Calculated properties

compound, symmetry, system, functional, result, measured
Ag₅NiSn₂, Pmm2, -, DFT-PBEsol, a-axis length 4.624 Å; cell length b 5.745 Å; c-axis length 5.170 Å; ρ 10.10 g/cm3; average nearest-neighbor distance ⟨dNN⟩ 2.797 Å; mean interatomic distance between nickel and its 12 nearest neighbouring atoms 2.876 Å, -
Lu₈Te, P6̄2m, "W(Lu) defect (13-fold site), 1 in 24", DFT-r2SCAN, a-axis length 8.943 Å; c-axis length 3.624 Å; ⟨d⟩ from the doped site to its 13 NNs 3.421 Å; ΔV_atom/V_atom -2.619 %, -
Li₁₆N₈Nb₂O, R3̄, -, DFT-PBE, a-axis length 5.976 Å; c-axis length 25.45 Å, "a = 5.984 Å (single crystal, single-crystal diffraction)"
L11 PtCo, R-3m, -, DFT-PBE, a-axis length 2.704 Å; c-axis length 12.90 Å; ρ 15.49 g/cm3; average nearest-neighbor distance ⟨dNN⟩ 2.657 Å; minimum distance between any two atoms 2.657 Å, PtCo (P4/mmm): density = 15.5 g/cm³ (equiatomic permanent-magnet alloy)
NiPt3Si4, Pm, "As substituting for Si (next to 1 Ni, 5 Pt and 2 Si), 12.5% As", DFT-r2SCAN, a-axis length 5.517 Å; cell length b 3.571 Å; c-axis length 5.937 Å; ⟨d⟩ from the doped site to its 8 NNs 2.637 Å; ΔV_atom/V_atom 2.111 %, -
CuNa₃O₂, C2/c, "Ca(Na) defect (4-fold site), 1 in 12", DFT-PBEsol, a-axis length 8.009 Å; cell length b 10.66 Å; c-axis length 5.323 Å; ⟨d⟩ from the doped site to its 4 NNs 2.293 Å; ΔV_atom/V_atom 4.140 %, -
CaPbMo2O8, I-4, "Nb substituting for Mo (site 1 of 2), 1 in 4", DFT-PBEsol, a-axis length 5.296 Å; c-axis length 11.37 Å; ⟨d⟩ from the doped site to its 4 NNs 1.866 Å; ΔV_atom/V_atom -3.508 %, -
Ba₂HfO₆Zr, P4/mmm, "Cl(O) defect (next to 1 Hf and 1 Zr), 8.33% Cl", DFT-PBE, a-axis length 4.223 Å; c-axis length 8.856 Å; ⟨d⟩ from the doped site to its 2 NNs 2.530 Å; ΔV_atom/V_atom 5.154 %, -
Pb2ZrTiO6, Amm2, -, DFT-PBEsol, a-axis length 4.021 Å; cell length b 8.008 Å; c-axis length 8.367 Å; ρ 8.007 g/cm3; average nearest-neighbor distance ⟨dNN⟩ 2.039 Å; minimum distance between any two atoms 1.775 Å, -
hexagonal B₂Nb, -, "C(B) defect, under +1.2% of biaxial strain in the (0001) plane, 12.5% C", DFT-PBEsol, a-axis length 3.133 Å; c-axis length 3.273 Å; ⟨d⟩ from the doped site to its 3 NNs 1.753 Å; ΔV_atom/V_atom 0.548 %, -
O₈Ti₃Zr, P2/m, "N(O) defect (site 1 of 4), 1 in 16", DFT-PBE, a-axis length 4.714 Å; cell length b 3.075 Å; c-axis length 9.439 Å; ⟨d⟩ from the doped site to its 3 NNs 2.098 Å; ΔV_atom/V_atom 1.196 %, -
B₂V₃, P4/mbm, -, DFT-r2SCAN, a-axis length 5.706 Å; c-axis length 3.010 Å, "a = 5.745, c = 3.032 Å (D5a, tetragonal)"
pyrite-type FeTe₂, Pa3̄, -, DFT-PBE, a-axis length 6.266 Å; ρ 8.396 g/cm3; average nearest-neighbor distance ⟨dNN⟩ 2.587 Å; mean interatomic distance between tellurium and its 4 nearest neighbouring atoms 2.654 Å, "a = 6.293 Å (pyrite); FeTe2 (frohbergite, Pnnm): density = 8.067 g/cm³ (calculated from X-ray cell)"
AgLaO₂, P6₃/mmc, -, DFT-PBE, a-axis length 3.841 Å; c-axis length 12.36 Å; ρ 5.864 g/cm3; average nearest-neighbor distance ⟨dNN⟩ 2.152 Å; minimum distance between any two atoms 2.053 Å, -
LaAgSb2, P4/nmm, -, DFT-PBEsol, a-axis length 4.374 Å; c-axis length 10.68 Å, "a = 4.391, c = 10.848 Å (tetragonal ZrCuSi2-type, powder XRD)"
CoNa₂O₄Sn, C2/m, -, DFT-PBE, a-axis length 10.99 Å; cell length b 3.146 Å; c-axis length 5.541 Å, -